Computed values

[DFT (PBE)] ordered Mg0.5Cd0.5 [P3m1, No. 156], +4.5% biaxial strain in the (0001) plane (remark: doubtful): E(ε) − E(0) = 14.41 meV/atom
[SCAN] TaNi3 [Pmmn, No. 59]: density of states within about 0.2 eV of the Fermi energy = 0.578 states/eV per atom
[MACE-MPA-0 (machine-learned potential)] rhombohedral LaAlO3 [R-3c, No. 167], at 12 GPa: atomic volume = 10.6 Å³/atom [measured: LaAlO3 (R-3c) at ambient pressure: volume 10.85 Å³/atom (diffraction)]
[DFT (PBEsol)] In2Ga2PAs3 [Cm, No. 8]: enthalpy of formation = -0.22 eV/atom
[GW (G0W0@PBEsol)] 2H-GeC, at 1.5 GPa: calculated VBM–CBM gap = 3.19 eV
[PBE+D3(BJ)] CuAlF4 [Cmmm, No. 65]: first-shell Cu bond distance (max.) = 2.171 Å
[PET-OMAD-S (machine-learned potential)] YB2 [P6/mmm, No. 191], on the lattice of ScB2: compression modulus = 272 GPa
[PET-OMAD-S (machine-learned potential)] IrAl5Cu [P-6m2], +4.5% biaxial strain in the (0001) plane, other dimensions held: E(ε) − E(0) = 35.62 meV/atom, avg. in-plane stress (+ = tension) = 7.546 GPa